DFT results

## ordered NbAs0.25P0.75 in C2, no. 5, ε_[010] = -3%, uniaxial
MACE-MPA-0 (machine-learned potential) results
energy difference ΔE with respect to the unstrained lattice: 10.19 meV/atom
uniaxial stress (+ tensile, − compressive): -6.795 GPa

## MnPtCo2Ni4 in Pmm2, on the lattice of MnFeCo2Ni4
PBEsol results
mean nearest-neighbour distance: 2.421 Å
mean Pt-site bond distance (CN = 12): 2.503 Å

## LaTiSbO6 in P312, no. 149
PBE results
E_f: -2.63 eV/atom

## VNbS4 in Pmma, no. 51
PBE results
volume per atom: 27.9 Å³ per atom

## In2GaAlO6 in R3, -2.4% uniaxial strain along [1-100]
MACE-MPA-0 (machine-learned potential) results
volume per atom: 10.9 Å³ per atom

## CuLaScO4 in I4mm, no. 107
CHGNet 0.3.0 (machine-learned potential) results
lowest q = 0 optical phonon frequency ν_opt (minus sign if imaginary): -211.1 cm^-1

## InTe in P63/mmc, no. 194, under uniaxial strain of +1.5% in the [11-20] direction, other dimensions fixed
PBE+D3(BJ) results
remark: without LO-TO splitting
top zone-centre optical mode: 200 cm^-1

## In2Ge2O7 in Fd-3m, +1% biaxial strain in the (110) plane
MACE-MPA-0 (machine-learned potential) results
energy difference ΔE with respect to the unstrained lattice: 1.935 meV/atom
average in-plane stress (tensile positive): 2.798 GPa

## Ga2NP in R3m
PBE results
volume per atom: 16.2 Å³ per atom

## DyMn6GaGe5 in P-6m2, no. 187
PBE results
lattice constant a: 5.160 Å
c: 8.210 Å

## CsCl-type CsBr, biaxial ε∥ = -2.4%, (110) plane
PET-OMAD-S (machine-learned potential) results
remark: without LO-TO splitting
top zone-centre optical mode: 84 cm^-1
expt.: unstrained CsBr (Pm-3m): highest zone-centre phonon 76.39 cm⁻¹ (measured phonon dispersion)

## ZrTi3S4Se4 in P3m1
r2SCAN+rVV10 results
density of electronic states g(E) within roughly 0.4 eV on either side of the Fermi level: 0.197 states/eV per atom